Calculated properties

ordered CuInSe<sub>0.5</sub>S<sub>0.5</sub>Te (space group C2) / vdW-DF3-opt1 / formation energy -0.3 eV per atom
hafnium tin sulfide HfSn<sub>3</sub>S<sub>8</sub> (space group R-3m) / PET-MAD-S 1.6 (machine-learned potential) / formation energy -0.8 eV per atom
magnesium indium phosphide MgIn<sub>2</sub>P<sub>2</sub> (space group R-3m) / DFT-r2SCAN / formation energy -0.4 eV per atom
Mo-Al compound MoAl<sub>3</sub> (space group P6<sub>3</sub>/mmc) / DFT-HSE06 / formation energy -0.1 eV per atom
Ca-Y-Ru compound CaY<sub>2</sub>Ru (space group P4/mmm) / DFT-PBEsol / formation energy -0.2 eV per atom
ordered Al<sub>0.5</sub>In<sub>0.25</sub>Ga<sub>0.25</sub> (space group P4/mmm) / SG4 / formation energy 0.1 eV per atom
PbB<sub>2</sub>HfSe<sub>6</sub> (space group R-3) / LAK / formation energy -0.6 eV per atom
ordered CuGaSeTe<sub>0.5</sub>S<sub>0.5</sub> (space group C2) / DFT-r2SCAN / formation energy -0.5 eV per atom
titanium telluride TiTe (space group Pnma) / DFT-r2SCAN / formation energy -0.8 eV per atom
HfPd2O6 (space group P-31m) / MACE-MPA-0 (machine-learned potential) / formation energy -1.5 eV per atom
HfTa2VC3 (space group R3m) / vdW-DF-cx (remark: doubtful: it includes the strain energy of another functional's geometry) / formation energy -0.7 eV per atom
ZrMoS<sub>2</sub>Te<sub>2</sub> (space group P-6m2) / r2SCAN+rVV10 / formation energy -1.0 eV per atom
Sc-Pd-Ag compound ScPdAg (space group I4mm) / DFT-PBEsol / formation energy -0.6 eV per atom
Cd<sub>3</sub>Ga<sub>3</sub>Sb<sub>3</sub>Se<sub>2</sub>S (space group Cm) / DFT-HSE06 / formation energy -0.5 eV per atom
Ge<sub>3</sub>Sn<sub>6</sub>C (space group R3m) / PET-OMAD-S (machine-learned potential) / formation energy 0.3 eV per atom
In2Ga2N3As (space group Pmm2) / LAK (remark: doubtful: it includes the strain energy of another functional's geometry) / formation energy -0.2 eV per atom
ZrPt2In (space group Fm-3m) / DFT-HSE06 (remark: doubtful: it includes the strain energy of another functional's geometry) / formation energy -1.0 eV per atom
MoSiB<sub>4</sub> (space group P6/mmm) / MACE-MPA-0 (machine-learned potential) / formation energy 0.1 eV per atom
YCuSSe (space group P3m1) / DFT (LDA) (remark: doubtful: it includes the strain energy of another functional's geometry) / formation energy -1.4 eV per atom
cobalt boride CoB (space group Cmcm) / RPA@r2SCAN / formation energy -0.2 eV per atom
rock salt ZnSe / DFT-r2SCAN / formation energy -0.5 eV per atom; vs lab value: ZnSe (F-43m): formation enthalpy -170 kJ/mol (give or take 0.022, at room temperature, by oxide-melt solution calorimetry)
Ti2InB6 (space group R-3m) / PET-OMat-S (machine-learned potential) / formation energy -0.3 eV per atom
Hf-Ag-In compound HfAg<sub>2</sub>In (space group P2/m) / DFT-HSE06 / formation energy 0.0 eV per atom
molybdenum aluminum silicide Mo<sub>3</sub>Al<sub>2</sub>Si<sub>4</sub> (space group C2) / PET-MAD-S 1.6 (machine-learned potential) / formation energy -0.5 eV per atom